First-principles data

* orthorhombic potassium rubidium gold oxide (KRbAu2O4) (space group Amm2, no. 38), (001) plane strained biaxially by -1%: HSE06@PBE calculated direct band gap 3.726 eV
* 21R-silicon carbide (space group R3m, no. 160), (0001) plane strained biaxially by +1.6%: PBEsol+D3(BJ) calculated direct band gap 2.807 eV; vs experiment: unstrained SiC (3C, F-43m): smallest direct gap = 5.8 eV (X5v-X1c critical point transition, assigned with band calculation, reflectivity)
* trigonal indium gallium aluminum nitride (In3GaAl2N6) (space group P3m1, no. 156), (10-10) plane strained biaxially by +0.5%: revTPSS (remark: doubtful: the gap is so narrow that the bands may be crossed or inverted) calculated direct band gap 0.118 eV
* Ga4Se3S (space group P3m1): HSEsol calculated direct band gap 1.679 eV
* tetragonal scandium indium nitride (Sc3In2N5) (space group I4/mmm, no. 139), (001) plane strained biaxially by +1.5%: HSE06 calculated direct band gap 1.468 eV
* cubic lanthanum aluminate: PBE calculated direct band gap 3.625 eV; vs experiment: LaAlO3 (R-3c): band gap = 5.6 eV (single crystal, optical measurement)
* rhombohedral potassium niobate (space group R3m, no. 160): GW (G₀W₀@PBE) calculated direct band gap 4.679 eV
* tetragonal strontium titanium tin oxide (Sr2TiSnO6) (space group I4/m, no. 87): PBE0 calculated direct band gap 5.361 eV
* trigonal Mo2W2S3Se5 (space group P3m1, no. 156), (0001) plane strained biaxially by -2%: HSE06@PBE calculated direct band gap 2.044 eV
* monoclinic Mg2GeSiN4 (space group P21, no. 4), (010) plane strained biaxially by -1%: PW91 calculated direct band gap 3.840 eV
* trigonal gallium aluminum nitride (Ga3AlN4) (space group P3m1, no. 156): PBE calculated direct band gap 2.143 eV; vs experiment: Ga3AlN4 (alloy, P63mc): band gap = 3.95 eV (film, 106 nm, 300 K, spectroscopic ellipsometry)
* trigonal MoWSeSTe2 (space group P3m1, no. 156), under uniaxial strain of +0.8% in the [11-20] direction: rev-vdW-DF2 calculated direct band gap 0.812 eV
* trigonal Sn3Mg3S5Se (space group P3m1, no. 156): HSE06@PBE calculated direct band gap 0.805 eV
* monoclinic W4Se5Te3 (space group Cm, no. 8), biaxially strained by +1.6% in the (100) plane, cell otherwise fixed: PBEsol calculated direct band gap 0.741 eV
* rhombohedral cadmium zinc tin oxide (CdZnSn2O6) (space group R3, no. 146), sheared by +4.5% between the [11-20] and [0001] axes: LDA calculated direct band gap 0.993 eV
* tetragonal indium gallium aluminum phosphide (In2GaAlP4) (space group I-4, no. 82): PBE0@PBE calculated direct band gap 2.936 eV
* AgLiTaNbO6 (space group R3): PBE calculated direct band gap 2.038 eV
* monoclinic scandium indium aluminum nitride (Sc3In2Al3N8) (space group Cm, no. 8): r²SCAN calculated direct band gap 2.294 eV
* marcasite-type osmium diantimonide, +2% strain along the [100] axis, no transverse cell relaxation: PBEsol calculated direct band gap 0.738 eV
* trigonal zirconium disulfide (space group P-3m1, no. 164): GW (G₀W₀@PBEsol) calculated direct band gap 2.373 eV
* trigonal Ga3P2As (space group P3m1, no. 156): LDA calculated direct band gap 1.153 eV
* cubic perovskite lead metastannate, geometry optimized under 4 GPa from a Pmmm cell: GW (G₀W₀@PBE) calculated direct band gap 4.253 eV; vs experiment: PbSnO3 (Fd-3m) at ambient pressure: band gap = 2.8 eV (powder, UV-vis diffuse reflectance)
* tetragonal hafnium zirconium oxide (HfZr3O8) (space group P-4m2, no. 115): HSE06@PBE calculated direct band gap 6.148 eV
* monoclinic Al3BN4 (space group Pm, no. 6): GW (G₀W₀@PBEsol) calculated direct band gap 5.783 eV